With r2SCAN, we obtain for a (2 1 1)-oriented A15 Mo3Sn surface (Pm-3n) a work function of 4.3 eV.

With PBEsol+DMFT at 600 K, paramagnetic, we obtain for sarcopside Fe3O8P2 a largest instantaneous local moment along one axis by DMFT of 3.90 μB and a paramagnet's largest lasting local moment along one axis by DMFT of 3.90 μB.

Calculations on a (1 0 1)-oriented NbSi surface (Cmcm) with r2SCAN yield a work function of 4.4 eV.

With PBEsol+DMFT at 600 K with a fixed double counting, paramagnetic, we obtain for SrNiN (Pnma) a paramagnet's gap by DMFT of 0.0 eV, a mass enhancement by DMFT of 1.83, an electronic heat capacity coefficient γ by DMFT, per formula unit of 9.9 mJ/(mol K²), a largest instantaneous local moment along one axis by DMFT of 1.10 μB and a paramagnet's largest lasting local moment along one axis by DMFT of 0.29 μB.

With HSE06, with r2SCAN's spin-orbit correction, we obtain for As4Si3 (P-43m) a calculated band gap in the cell of 0.88 eV.

With r2SCAN, we obtain for the (110) surface of chalcopyrite ZnSnAs2 (I-42d) an ionization energy of 5.1 eV.

Calculations on YRh3B2 (P6/mmm) with PBEsol+DMFT at 600 K with a fixed double counting yield a magnetic ions' share of the states at the poorer edge of the gap by DMFT, taken as 0 if there is no gap or a wide band sets it of 0.00 %.

With HSE06, we obtain for hexagonal GaO3Y (P6_3cm) a calculated least direct gap of 4.76 eV and a calculated band gap with spin-orbit coupling of 4.74 eV.

With r2SCAN+rVV10, we obtain for RbErS2 (R-3m) a formation energy of -2.2 eV/atom.

With r2SCAN, we obtain for LaNi3Rh2 (Cmmm) (remark: the magnetic order is undecided) a net magnetic moment of 0.0 μB/atom.

Calculations on rock-salt ThC (Fm-3m) with PBEsol yield a shear modulus of 75 GPa and a Young's modulus of 191 GPa.

Calculations on ThCrB4 (Pbam) with r2SCAN yield a largest atomic moment of 1.46 μB, a magnetisation of 0.00 T, a size of the spin polarisation at Fermi level of 0.00 % and a lead of parallel spins over the best other order of -10 meV per magnetic atom.

With r2SCAN, we obtain for OTi3 (P-31c) a formation energy of -1.5 eV/atom.

With r2SCAN, we obtain for B2BiO6Sc (R-3) a bulk modulus of 151 GPa.

Measurements on Rh (Fm-3m) find a volume of 13.75 Å³/atom (diffraction). With r2SCAN, we obtain for face-centered cubic Rh a volume of 14 Å³/atom.

Calculations on Al2Se4Sr (Cccm) with diffusion Monte Carlo on cohesion (with LDA's fixed nodes, against r2SCAN) yield a correction by diffusion Monte Carlo to the cohesive energy of 0.00 eV per atom.

With r2SCAN, we obtain for CuIrY2 (P2_1/m) an energy to give off solid Y of 0.67 eV per Y atom.

With r2SCAN, we obtain for usovite (Al2Ba2CaF14Mg) a net magnetic moment of 0.0 μB/atom.

With r2SCAN, we obtain for AlB4Mn (P6/mmm) (nonmagnetic calculation) a density of 4.40 g/cm³, a cohesive energy of 5.24 eV/atom and a states at Fermi level of 0.91 per eV per atom.

Calculations on the (001) surface of Ca3NBr3 (P21/m) with r2SCAN+rVV10 yield an ionization energy of 5.7 eV.

Measurements on HgSiTe4Tl2 (I-42m) find a density of 7.687 g/cm³ (tetragonal, X-ray density). With r2SCAN+rVV10, we obtain for HgSiTe4Tl2 (I-42m) a density of 7.58 g/cm³, an energy above competing phases of -19 meV/atom and a cohesive energy of 2.79 eV/atom.

With r2SCAN+U, we obtain for Cu2F12Sr2V (P-1) a formation energy of -3.0 eV/atom.

Calculations on Hf2La2O7 pyrochlore with r2SCAN yield a net magnetic moment of 0.0 μB/atom.

Calculations on Rb2S2 (P-62m) with r2SCAN yield a formation energy of -1.1 eV/atom.

Experiment gives MnO4W (P2/c) a volume of 11.58 Å³/atom (diffraction). Calculations on MnO4W (P2/c) with r2SCAN+U+rVV10 yield a volume of 11 Å³/atom.

Calculations on RhTe2Zr6 (P-62m) with r2SCAN yield a volume of 22 Å³/atom.

With r2SCAN, we obtain for AlMn5 (Cmmm) a volume of 14 Å³/atom.

With r2SCAN, we obtain for Sr3OTe2 (Pnma) a bulk modulus of 37 GPa.

Calculations on BaInPb (P63/mmc) with r2SCAN yield a formation energy of -0.7 eV/atom.

With r2SCAN, we obtain for AlITe (Pnnm) a formation energy of -0.7 eV/atom.

Calculations on GeLiZr (P4/nmm) with r2SCAN yield a shear modulus of 55 GPa and a Young's modulus of 135 GPa.

Calculations on the (0001) surface of BiRu2O6 (P-31m) with r2SCAN yield a surface energy of 0.7 J/m2.